PET-MAD-S 1.6 (machine-learned potential) gives Si3C2Ge (P3m1) a lowest optical phonon at the zone centre (negative if imaginary) of 38.20 cm⁻¹.
r2SCAN gives clinoenstatite (magnesium metasilicate) (P21/c, No. 14) a formation energy of -3.07 eV/atom. As measured, MgSiO3 (P21/c) has a formation enthalpy of -1548.9 kJ/mol (clinoenstatite, 298.15 K, HF solution calorimetry).
HSE06@PBE gives ZnCdGa4O8 (F-43m) (at 7.5 GPa) a calculated smallest direct gap of 3.866 eV.
RPBE gives a sheet of NiTiO2Br2 a largest spin moment on one atom of 1.471 μB.
r2SCAN predicts that Pb3STe2 (I4/mmm) (+1.6% biaxial strain in the (001) plane) has a hole mass (harmonic mean over directions) of 0.159 m_e, an energy relative to the unstrained cell of 5.843 meV/atom and a mean in-plane stress, positive in tension of 1.762 GPa.
PBEsol predicts that NbRuRhCo (Pmmm, No. 47) (+1.5% biaxial strain in the (001) plane) has a volume of 13.6 Å³/atom.
TASK predicts that Ba2PbTiO6 (Fm-3m, No. 225) (at 5 GPa) has a calculated smallest direct gap of 2.559 eV.
PBEsol predicts that spinel tin nitride (Fd-3m, No. 227) has a density of 7.406 g/cm³, a mean distance to the nearest neighbour of 2.122 Å, a lattice constant a of 9.042 Å and a mean distance from the Sn site to its first shell of neighbours of 2.161 Å. As measured, it has a density of 7.42 g/cm³ (γ, spinel) and a = 9.037 Å (powder, neutron diffraction).
PBE gives CrTiCN (Cm) (+2.4% uniaxial strain along [010]) a lattice constant a of 5.105 Å, a lattice constant b of 3.094 Å, a lattice constant c of 5.083 Å, a density of 5.544 g/cm³, a mean distance to the nearest neighbour of 2.071 Å and a shortest distance from C to its first shell of neighbours of 2.044 Å.
rev-vdW-DF2 predicts that NiBNP (P-6m2, No. 187) (+2.4% biaxial strain in the (0001) plane) has a lattice constant a of 3.224 Å, a lattice constant c of 6.191 Å, a density of 3.412 g/cm³, a mean distance to the nearest neighbour of 1.861 Å, a shortest distance from P to its first shell of neighbours of 1.861 Å and a longest distance from P to its first shell of neighbours of 1.861 Å.
LDA+SOC gives HfZrS2Se2 (P3m1, No. 156) (+2.4% biaxial strain in the (0001) plane) a mean electron effective mass of 0.57 m_e.
LDA gives Sn2SSe2Te (P3m1, No. 156) a density of states within about 0.2 eV of the Fermi level of 0.481 states/eV per atom.
PBEsol gives FeCoO2 (P-3m1, No. 164) a formation energy of -0.74 eV/atom.
PET-OMAD-S (machine-learned potential) predicts that LuScInN3 (Imm2, No. 44) has a shear modulus (Hill average) of 118.8 GPa, a Young's modulus (Hill average) of 296.3 GPa, a Poisson's ratio (Hill average) of 0.246, a longitudinal speed of sound in a polycrystal of 6.419 km/s, a transverse speed of sound in a polycrystal of 3.724 km/s and an elastic Debye temperature of 534.9 K.
MACE-MPA-0 (machine-learned potential) gives TaNbP2 (Imm2) (+1% uniaxial strain along [100]) (remark: without LO-TO splitting) a highest zone-center phonon frequency of 307 cm-1.
PBEsol0 gives ordered In0.8Al0.2As (R3m, No. 160) a calculated smallest direct gap of 1.087 eV.
PBE gives Ca2WN2 (C2/m) (-1.5% biaxial strain in the (100) plane) a longest distance from Ca to its first shell of neighbours of 2.649 Å and a strain normal to the (100) plane of 0.553 %.
rev-vdW-DF2 gives 2H-tungsten ditelluride a volume of 25.7 Å³/atom.
PBEsol predicts that LaNi4Cu (P-6m2, No. 187) has a volume of 13.9 Å³/atom.
PBEsol predicts that cubic strontium titanate (+1.5% shear strain between [110] and [001]) (remark: without LO-TO splitting) has a highest zone-center phonon frequency of 540 cm-1. In the lab, unstrained SrTiO3 (cubic perovskite, Pm-3m) shows a highest zone-centre phonon of 544 cm⁻¹ (single crystal, 300 K, infrared ellipsometry).
rSCAN gives ScNbN2Cl2 (P-6m2, No. 187) a density of states within about 0.2 eV of the Fermi level of 0.768 states/eV per atom.
revPBE gives Co3CdN (Pm-3m, No. 221) a density of states within about 0.2 eV of the Fermi level of 0.950 states/eV per atom, a spin polarisation near the Fermi level of -60.62 % and a largest spin moment on one atom of 1.163 μB.
PBE predicts that RuCoNi3Al5 (Amm2, No. 38) (+3% uniaxial strain along [010]) has a longest distance from Ni to its first shell of neighbours of 2.969 Å and a mean transverse strain of -0.703 %.
GLLB-SC gives ordered Sn0.5Si0.5C (R3m, No. 160) (+0.8% biaxial strain in the (0001) plane) a calculated band gap of 1.99 eV.